{"formula": "HfTiV2O8", "sg": "C222", "case": "-1% biaxial strain in the (010) plane", "xc": "PBEsol", "density of states within about 0.4 eV of the Fermi level [states/eV per atom]": 0.424, "spin polarisation near the Fermi level [%]": 89.38, "largest spin moment on one atom [μB]": 0.960, "energy relative to the unstrained cell [meV/atom]": 2.285, "mean in-plane stress, positive in tension [GPa]": -2.956}
{"formula": "Ti2CN", "sg": "P3m1", "xc": "LAK", "density of states within about 0.4 eV of the Fermi level [states/eV per atom]": 0.292}
{"formula": "L21 InMnNi2", "xc": "WC", "density of states within about 0.2 eV of the Fermi level [states/eV per atom]": 0.666, "mean Fermi velocity [10⁵ m/s]": 4.681, "spin polarisation near the Fermi level [%]": -32.68, "largest spin moment on one atom [μB]": 3.368, "experimental value": "ordered moment 3.7 μB (for Mn, 15 K, XMCD)"}
{"formula": "CdMg2O4Zn", "sg": "R3m", "xc": "PBE", "lattice constant a [Å]": 3.102, "lattice constant c [Å]": 30.85, "density [g/cm³]": 5.626, "mean distance to the nearest neighbour [Å]": 2.174}
{"formula": "BiS3Sc", "case": "sheet", "xc": "PBE+D3(BJ)", "lattice constant a [Å]": 3.647, "lattice constant b [Å]": 13.98, "mean distance to the nearest neighbour [Å]": 2.545, "height between the outermost atoms [Å]": 6.955}
{"formula": "wurtzite SZn", "sg": "P6_3mc", "xc": "PET-OMat-S (machine-learned potential)", "lowest optical phonon at the zone centre (negative if imaginary) [cm⁻¹]": 75.12}
{"formula": "ordered Mg0.5Zn0.5O", "sg": "R-3m", "xc": "PBEsol", "remark": "doubtful: it includes the strain energy of another functional's geometry", "energy relative to the Cmmm (form 1) structure [meV/atom]": -28.40}
{"formula": "Ga12Gd4Ir", "sg": "Im-3m", "xc": "PBE+U", "calculated gap between filled and empty bands at the mesh's k-points, which can be wider than the band gap (0 if under 0.1 eV) [eV]": 0.00}
{"formula": "K5NaSe3", "sg": "P-62m", "case": "at 6 gigapascals", "xc": "WC", "volume [Å³/atom]": 26.9}
{"formula": "BaSrHf2O6", "sg": "Fm-3m", "xc": "rSCAN", "volume [Å³/atom]": 14.1}
{"formula": "As2B5P3", "sg": "Imm2", "xc": "LAK", "remark": "doubtful: it includes the strain energy of another functional's geometry", "energy of formation [eV/atom]": -0.31}
{"formula": "Ge2Ni3PdSi2", "sg": "Pm", "xc": "MACE-MPA-0 (machine-learned potential)", "shear modulus (Hill average) [GPa]": 58.09, "Young's modulus (Hill average) [GPa]": 153.1}
{"formula": "Mg3ZnO4", "sg": "P4/mmm", "xc": "PBE", "calculated smallest direct gap [eV]": 3.292}
{"formula": "Al2GaO6Sc", "sg": "R3", "xc": "CHGNet 0.3.0 (machine-learned potential)", "volume [Å³/atom]": 9.8}
{"formula": "AlGa2Sb3", "sg": "Pm", "case": "-1% [001] uniaxial strain", "xc": "PET-OMat-S (machine-learned potential)", "energy relative to the unstrained cell [meV/atom]": 0.858, "uniaxial stress, positive in tension [GPa]": -0.898}
{"formula": "2H-Si", "xc": "revPBE", "volume [Å³/atom]": 20.8, "experimental value": "Si (Fd-3m): volume 20.02 Å³/atom (300 K, diffraction)"}
{"formula": "MgNi4Si", "sg": "P-6m2", "xc": "revTPSS", "remark": "doubtful: it includes the strain energy of another functional's geometry", "energy of formation [eV/atom]": -0.25}
{"formula": "TaNb3P4", "sg": "P1", "case": "Cm order", "xc": "PET-OMAD-S+D3(BJ) (machine-learned potential)", "volume [Å³/atom]": 15.0}
{"formula": "TiO2-II", "sg": "Pbcn", "case": "-1% uniaxial strain along [001]", "xc": "SevenNet-l3i5+D3(BJ) (machine-learned potential)", "volume [Å³/atom]": 10.3, "experimental value": "unstrained TiO2 (P42/mnm): volume 10.41 Å³/atom (diffraction)"}
{"formula": "Cl3P3Pb2Ti2", "sg": "P-6m2", "xc": "WC", "remark": "doubtful: it includes the strain energy of another functional's geometry", "energy of formation [eV/atom]": -0.64}
{"formula": "W2MoO9", "sg": "Cmmm", "case": "-1% biaxial strain in the (001) plane", "xc": "PBEsol", "longest distance from O to its first shell of neighbours [Å]": 1.904, "strain normal to the (001) plane [%]": 0.118}
{"formula": "P2Te", "sg": "P4/nmm", "xc": "rev-vdW-DF2", "density of states within about 0.2 eV of the Fermi level [states/eV per atom]": 0.370}
{"formula": "chalcopyrite CuGaSe2", "xc": "PET-MAD-S 1.6 (machine-learned potential)", "volume [Å³/atom]": 21.9, "experimental value": "volume 21.76 Å³/atom (293 K, diffraction)"}
{"formula": "AgNbO3", "sg": "Pm-3m", "xc": "PBEsol", "calculated band gap [eV]": 1.40, "experimental value": "AgNbO3 (perovskite): band gap 2.7 eV (approximate value)"}
{"formula": "AuLiS", "sg": "Fddd", "case": "+3% (100) biaxial strain", "xc": "PET-OMat-S+D3(BJ) (machine-learned potential)", "energy relative to the unstrained cell [meV/atom]": 7.175, "mean in-plane stress, positive in tension [GPa]": 1.763}
{"formula": "Ag2ClBr", "sg": "P4/nmm", "xc": "PBE", "calculated smallest direct gap [eV]": 2.134}
{"formula": "CdMgS4Zn2", "sg": "Pm", "xc": "PBE0@PBE", "calculated band gap [eV]": 3.87}
{"formula": "ordered Sc0.5Ga0.5N", "sg": "R-3m", "case": "in the unit cell of ScInN2", "xc": "PBE", "remark": "without LO-TO splitting", "top optical phonon [cm-1]": 512}
{"formula": "HfNb5N6", "sg": "Cmmm", "xc": "WC", "density of states within about 0.4 eV of the Fermi level [states/eV per atom]": 0.441}
{"formula": "WNb", "sg": "Cmmm", "xc": "PBEsol", "calculated band gap [eV]": 0.00}
{"formula": "In2N5Sc2Y", "sg": "Immm", "case": "+2% (100) biaxial strain", "xc": "PBEsol", "calculated band gap [eV]": 0.98}
{"formula": "Ge2Nb", "sg": "I4/mmm", "xc": "r2SCAN", "energy of formation [eV/atom]": -0.25, "experimental value": "Ge2Nb (hexagonal, P6222): formation enthalpy -87.1 kJ/mol (298 K, derived from disproportionation temperature and thermodynamic data)"}